[OFR2] Mg4CuIr (P4/mmm): average volume per atom = 19.7 Å³ per atom
[MACE-MPA-0 (machine-learned potential)] Y2PtZn (P4/mmm): average volume per atom = 22.1 Å³ per atom
[SCAN+rVV10] CdZn4S4Se (I-4m2): average volume per atom = 20.9 Å³ per atom
[r2SCAN+rVV10] CdGe2I6 (C2/m): average volume per atom = 35.8 Å³ per atom
[SevenNet-l3i5 (machine-learned potential)] Hg2AgBSe2S2 (Pmn21): average volume per atom = 23.4 Å³ per atom
[rVV10] CdI2-type HfTe2: average volume per atom = 31.3 Å³ per atom
[PET-OMat-S+D3(BJ) (machine-learned potential)] Ba4O3 (P-43m): average volume per atom = 31.9 Å³ per atom
[HISS] WB2 (Cmmm): average volume per atom = 8.6 Å³ per atom [experiment: WB2 (P6/mmm): volume = 8.03 Å³/atom (diffraction)]
[GGA-PBEsol] V2Ru (P-3m1): average volume per atom = 13.0 Å³ per atom
[vdW-DF3-opt2] Al4NP3 (P3m1): average volume per atom = 17.9 Å³ per atom
[r²SCAN] Al3AgAs2Se2 (P-4m2): average volume per atom = 23.8 Å³ per atom
[r2SCAN+D3(BJ)] CH4 (I-43m), P = 1 GPa (remark: doubtful: two programs disagree under rVV10): average volume per atom = 7.9 Å³ per atom
[r2SCAN+rVV10] MoSnS4 (R3m): average volume per atom = 20.3 Å³ per atom
[AM05] Mg3Pt3Ge (R-3m): average volume per atom = 17.2 Å³ per atom
[HSE] Na2TiCrS4 (P2/m): average volume per atom = 18.4 Å³ per atom
[optB86b-vdW] ordered Cd0.25Hg0.75O (Pm), +2% biaxial strain parallel to (010): average volume per atom = 15.9 Å³ per atom
[r²SCAN] HgSrF4 (P4/mmm), superlattice period 1 + 1: average volume per atom = 15.3 Å³ per atom
[BEEF-vdW] NbNaOCl4 (C2): average volume per atom = 25.5 Å³ per atom
[DFT-LDA] CdI2-type SiS2 (P-3m1), P = 3 GPa: average volume per atom = 16.3 Å³ per atom [experiment: SiS2 (I-42d) at ambient pressure: volume = 21.34 Å³/atom (diffraction)]
[HSE] Pd2HfMg (Cmmm): average volume per atom = 17.6 Å³ per atom
[HISS] Mg2C3 (C2/m), +1.5% biaxial strain parallel to (100): average volume per atom = 10.9 Å³ per atom
[SCAN+rVV10] Sn2HfSe6 (C2/m): average volume per atom = 26.3 Å³ per atom
[GGA-PBEsol] hexagonal FeGe: average volume per atom = 13.8 Å³ per atom [experiment: FeGe (P213): volume = 12.89 Å³/atom (diffraction)]
[GAM] ordered Ge0.5Si2.5N4 (F-43m): average volume per atom = 8.6 Å³ per atom